Calculated properties

formula & symmetry & case & method & remark & result & experiment \\
\hline
tetragonal Pr$_{8}$YGa & P4/mmm & - & r2SCAN & - & shear modulus 22 GPa; Young's modulus 55 GPa & - \\
rhombohedral Sc$_{2}$NiOs$_{3}$ & R$\bar{3}$m & - & r2SCAN & - & density 12.62 g/cm³; energy above competing phases -6 meV/atom; cohesive energy 6.62 eV/atom; states at Fermi level 0.49 per eV per atom & - \\
orthorhombic MgTiMoO$_{6}$ & P2$_{1}$2$_{1}$2 & - & r²SCANh & - & net moment 0.00 μB per atom & - \\
triclinic HgI$_{2}$Cl & P1 & - & rev-vdW-DF2 & - & net moment 0.00 μB per atom & - \\
YAgZnTe3 & R3m & - & r²SCAN with the gap of HSE06, with independent particles & - & highest principal refractive index at 1550 nm 2.90 & - \\
trigonal BaAs$_{2}$O$_{6}$ & P$\bar{3}$1m & - & r2SCAN & - & density 5.22 g/cm³; energy above competing phases -48 meV/atom; cohesive energy 4.67 eV/atom & - \\
trigonal RuCuAl$_{3}$ & P3m1 & - & r2SCAN & - & bulk modulus 136 GPa & - \\
hexagonal Mn$_{2}$Ge & P6$_{3}$/mmc & - & r2SCAN & - & volume 14.4 Å³ per atom & - \\
tetragonal TeSeO$_{4}$ & P4$_{2}$/m & - & HSE06+D3 & - & volume 14.9 Å³ per atom & TeSeO4 (P1): volume 15.14 Å³/atom (diffraction) \\
Pb2HfTiO6 & R3 & - & r²SCAN with independent particles and HSE06's gap & - & Abbe number 21.7; spread of the onset of absorption between polarisations 0.09 eV; electronic permittivity by independent particles 3.97; limiting solar efficiency of a film 500 nm thick 0.0 %; absorption coefficient at 589 nm 0.00 per μm & - \\
Sr3PbO4 & I-43m & - & r2SCAN & - & volume 17.5 Å³ per atom & - \\
tetragonal Ge$_{2}$VO$_{6}$ & P4$_{2}$/mnm & - & r²SCAN+U & - & volume 9.5 Å³ per atom & - \\
trigonal Hf$_{4}$ZrAl$_{3}$C$_{7}$ & P3m1 & - & r2SCAN & - & volume 12.2 Å³ per atom & - \\
rhombohedral Bi$_{3}$S$_{4}$ & R$\bar{3}$m & - & r²SCAN+D4 & - & energy of formation -0.32 eV per atom & - \\
monoclinic Sr$_{4}$SnTe$_{5}$ & C2/m & - & r²SCAN+rVV10 & - & energy of formation -1.66 eV per atom & - \\
rhombohedral Cs$_{4}$ZnSb$_{2}$ & R$\bar{3}$m & - & G0W0@r²SCAN (with r²SCAN's spin-orbit coupling added) & - & computed least direct gap by G0W0 with spin-orbit coupling 2.04 eV; computed excess of the least direct gap over the band gap by G0W0 with spin-orbit coupling 0.07 eV & - \\
AgBiTi2O6 & Pmc21 & (011) surface & r²SCAN+rVV10 & perhaps lowered by a distortion & surface energy 1.18 J/m² & - \\
tetragonal La$_{3}$AgIn$_{2}$S$_{8}$ & I$\bar{4}$2d & - & HSE06 & - & computed least direct gap 3.08 eV & - \\
monoclinic Tl$_{2}$Sb$_{2}$O(PO$_{4}$)$_{2}$ & C2/c & - & r2SCAN & - & computed least direct gap 2.95 eV & - \\
ScGe2 & Cmcm & (021) surface & r2SCAN & - & work function 4.70 eV & - \\
orthorhombic LaAsTe & Pnma & - & r²SCAN with spin-orbit coupling & - & inversion energy by r2SCAN (negative if inverted) 0.25 eV & - \\
hexagonal ordered W$_{0.25}$Mo$_{0.75}$Se$_{2}$ & P$\bar{6}$m2 & - & r²SCAN+rVV10 & - & lattice thermal conductivity along a at 300 K by the Boltzmann equation in r2SCAN 49.96 W/(m K); lattice thermal conductivity along b at 300 K by the Boltzmann equation in r2SCAN 49.96 W/(m K); lattice thermal conductivity along c at 300 K by the Boltzmann equation in r2SCAN 1.50 W/(m K); free path beyond which half of the heat is carried at 300 K by the Boltzmann equation in r2SCAN 133.0 nm; mean lattice thermal conductivity with one isotope of each element at 300 K by the Boltzmann equation in r2SCAN 37.00 W/(m K); share of the heat-carrying phonons' scattering that is by four-phonon collisions at 300 K by the Boltzmann equation in r2SCAN 1.8 % & - \\
zinc-blende Ge$_{0.5}$Si$_{0.5}$ & F$\bar{4}$3m & - & r²SCAN+rVV10 & - & net moment 0.00 μB per atom & - \\
alabandite (manganese sulfide) & - & - & r2SCAN & - & density 4.19 g/cm³; energy above competing phases 45 meV/atom; cohesive energy 4.17 eV/atom & density 4 g/cm³, cohesive energy 773.7 kJ/mol, or 4.009 eV per atom (298.15 K, atomisation enthalpy at 298 K) \\
Ti2TaRe3 & P-3m1 & - & r2SCAN & - & density 15.02 g/cm³; energy above competing phases 10 meV/atom; cohesive energy 7.15 eV/atom; states at Fermi level 0.50 per eV per atom & - \\
HfSnTe3 & Fddd, no. 70 & temperature: 600, bands: hse06, carriers: holes, doping: 19 & strained cells' stresses (r²SCAN) & - & longitudinal modulus, as AMSET was given it 50 GPa & - \\
rhombohedral Na$_{2}$ScInS$_{4}$ & R$\bar{3}$m & - & r2SCAN & - & density 3.38 g/cm³; energy above competing phases 1 meV/atom; cohesive energy 4.11 eV/atom & - \\
monoclinic GeMoO$_{4}$ & C2/m & - & r2SCAN & - & volume 10.2 Å³ per atom & - \\
rhombohedral Rb$_{7}$Na$_{3}$Er$_{4}$GeF$_{24}$ & R3 & - & r²SCAN+rVV10 & - & volume 17.1 Å³ per atom & - \\
monoclinic Pt$_{2}$VO$_{6}$ & C2/m & temperature: 300, grain: 50 & r²SCAN+U & without scattering by spins & lattice thermal conductivity in its best direction at 300 K by the Boltzmann equation in r2SCAN+U 34.05 W/(m K); mean lattice thermal conductivity with one isotope of each element at 300 K by the Boltzmann equation in r2SCAN+U 26.52 W/(m K); lattice thermal conductivity along a at 300 K by the Boltzmann equation in r2SCAN+U 22.94 W/(m K); lattice thermal conductivity along b at 300 K by the Boltzmann equation in r2SCAN+U 34.05 W/(m K); lattice thermal conductivity along c at 300 K by the Boltzmann equation in r2SCAN+U 22.34 W/(m K) & - \\
triclinic SbAs$_{9}$Cl$_{26}$ & P1 & - & G0W0@r²SCAN & - & computed excess of the least direct gap over the band gap by G0W0, before the exciton 0.00 eV & - \\
12H AlON polytypoid (Al$_{6}$O$_{3}$N$_{4}$) & P6$_{3}$/mmc & - & r²SCAN, of the electrons alone, at long wavelengths & - & birefringence 0.038; refractive index 1.944 & - \\